Crystal, Symmetry, System, Functional, Remark, Result, experiment
MoTiC2, #141, interstitial H atom, r²SCAN, -, binding energy of an extra hydrogen atom to the host lattice -1.40 eV; volume change on inserting one H atom 5.6 Å3; difference in total cell magnetic moment (with minus without one interstitial H atom) 0.00 μB, -
LaThCN, P4/nmm, (001) surface, r²SCAN, -, E_vac − EF 1.7 eV, -
Ho2GeO5, #14, -, r²SCAN, -, mass density 7.57 g/cm³; energy above the lowest-energy combination of other phases 1 meV per atom, -
KSiTe2, #86, -, r2SCAN+rVV10, -, mass density 3.54 g/cm³; atomization energy per atom 3.26 eV/atom, -
VS2, #146, -, r2SCAN+rVV10, -, mass density 3.48 g/cm³; energy above the lowest-energy combination of other phases 36 meV per atom; atomization energy per atom 4.72 eV/atom; DOS at the Fermi level 0.16 per eV per atom, -
CuLi4NaAs2, #186, -, r²SCAN, -, V/N 16 Å3/atom, -
Fe2HgO4, #227, (111) face, "HSE06, as a correction to r2SCAN+rVV10", a learned potential puts a cut that couldn't be used 0.24 J/m² lower, HSE06 ionization potential 6.22 eV; electron affinity χ of the lowest-energy surface calculated with HSE06 3.78 eV, -
Bi2MnY, #164, -, r²SCAN, -, maximum magnetic moment on an individual atom 4.22 μB; volume magnetization μ0M 0.42 T; abs((N_↑ − N_↓)/(N_↑ + N_↓)) at EF 81 %; energy advantage of parallel spin alignment over the best alternative arrangement 34 meV per magnetic atom, -
W7HfN12, #162, (0001) face, r²SCAN, -, E_vac − EF 2.6 eV, -
Zn2PCl, #122, -, HSE06, -, calculated smallest valence-to-conduction band separation at the same k-point 3.11 eV, -
MnZnO2, #166, -, r2SCAN+U, -, V/N 10 Å3/atom, -
GaIn2LaN4, #121, -, HSE06, -, calculated smallest valence-to-conduction band separation at the same k-point 1.81 eV; calculated SOC-corrected band gap 1.54 eV, -
Pd2NiSi3, #62, ISPIN = 1, r²SCAN, -, V/N 14 Å3/atom, -
Ag2Pd15Ca3, #65, (601) face, r²SCAN, -, E_surf 1.3 J/m^2, -
Sc2GeS4, #62, substitutional Hf on the Sc site, the study of a defect in HSE06 (with r2SCAN's lattice and size correction), -, depth of the deepest CTL from the closest band edge (HSE06 hybrid functional) 0.21 eV; HSE06 hafnium donor ionization energy 0.21 eV, -
brannerite-type V2MgO6, -, (001) face, r2SCAN+rVV10, -, VBM depth below vacuum 7.4 eV, -
K2Cu4O17S4, #114, -, r2SCAN+U, -, incompressibility 31 GPa, -
SnFe8Se18, #14, -, HSE06, -, calculated band gap Eg 0.9 eV, -
PdPb31Se32, #12, -, HSEsol, -, total magnetic moment per atom 0.0 μB per atom, -
NiCu4Zn, Pmma, (113) surface, r²SCAN, "on (113), nearest to Ni", activation barrier Ea for H2(ads) dissociation calculated with the r2SCAN functional 0.03 eV; DFT-r2SCAN energy of side-by-side H2 dissociation products -1.26 eV; transition-state (TS) energy for H2 splitting at the r2SCAN level -0.42 eV, -
Rh2BaB2, #70, -, r²SCAN, -, E_form -0.5 eV/atom, -
Li6MgTe4, P-4m2, (103) surface, r²SCAN, may be polar, E_surf 0.4 J/m^2, -
Na12Nb4O17, #8, -, "derived from HSE06, and from the study of self-trapping (r2SCAN, with the carrier's self-interaction removed), with any spin-orbit correction", -, calculated band gap (including any spin-orbit correction) minus the self-trapped hole level depth 2.09 eV, -
Ga3IrNi, #156, -, r2SCAN+rVV10, -, V/N 15 Å3/atom, -
Th2LiKO5, #140, -, r²SCAN, -, mass density 7.44 g/cm³; atomization energy per atom 6.39 eV/atom, -
Pd5Si2, #15, -, r²SCAN, -, mass density 9.49 g/cm³; energy above the lowest-energy combination of other phases 40 meV per atom; atomization energy per atom 4.86 eV/atom; DOS at the Fermi level 0.31 per eV per atom, -
VAl38N39, #157, "neutral vacant N site, N-rich", r²SCAN, -, formation enthalpy 4.7 eV, -
LaCsS2, #194, -, r2SCAN+rVV10, -, mass density 4.33 g/cm³; atomization energy per atom 4.99 eV/atom, -
TaGe2, #62, -, r²SCAN, -, mass density 10.72 g/cm³; energy above the lowest-energy combination of other phases 74 meV per atom; atomization energy per atom 5.39 eV/atom; DOS at the Fermi level 0.40 per eV per atom, "TaGe2 (CrSi2 type, P6222): density = 11.392 g/cm³ (X-ray density)"
BiMn3, #59, -, r²SCAN, -, V/N 21 Å3/atom, -
C49 TiSi2, #63, -, r²SCAN, -, rigidity modulus 116 GPa; Young's modulus 270 GPa, "TiSi2 (C49, Cmcm): Young's modulus = 142 GPa (film, wafer curvature); TiSi2 (Fddd): shear modulus = 116.9 GPa (single crystal, Hill average of Nakamura's measured elastic constants)"
Ga2Ti3B4, #187, -, PBEsol, -, total magnetic moment per atom 0.0 μB per atom, -